Y2BiAs [R-3m] by r2SCAN+rVV10 -> E_f -1.46 eV atom⁻¹
BaPbF4 [#123] by HSE06 -> E_f -3.21 eV atom⁻¹
Cu4Zr3Te8 [#156] by r2SCAN -> E_f -0.55 eV atom⁻¹
SrSn3 [#221] by r2SCAN -> E_f -0.37 eV atom⁻¹
CaSn2 [#166] by r2SCAN -> E_f -0.55 eV atom⁻¹
Zr4SnN2S [P-6m2] by r2SCAN -> E_f -1.52 eV atom⁻¹
ThCo2Be2 [#139] by PBEsol -> E_f -0.26 eV atom⁻¹
Li2Sn5 [#127] by r2SCAN+rVV10 -> E_f -0.18 eV atom⁻¹
nickel chromate [#13] by r2SCAN+rVV10 -> E_f -1.56 eV atom⁻¹
GdCo3B2 [#191] by r2SCAN -> E_f -0.37 eV atom⁻¹
metaboric acid [#36] by r2SCAN+D4 -> E_f -1.93 eV atom⁻¹; vs experiment: HBO2 (orthorhombic, form III, Pnma): formation enthalpy -2.05 eV/atom (298.15 K, solution calorimetry in water)
Mg2Zr [#129] by r2SCAN -> E_f -0.01 eV atom⁻¹